Task: estimate the GGA-PBE result for trigonal CoPd (P3m1, #156) (ε_biax = +2% in the (11-20) plane, all other strains zero).
Answer: magnetic moment per atom 1.07 μB/atom
Experiment gives unstrained CoPd (alloy, Fm-3m) a saturation moment per atom of 1.165 μB (magnetic induction).

Task: estimate the MACE-MPA-0 (machine-learned potential) result for a sheet of VGe2As (-1% biaxial strain in its plane).
Answer: E(ε) − E(0) 0.906 meV atom⁻¹ and average in-plane stress (tensile positive) -0.448 N/m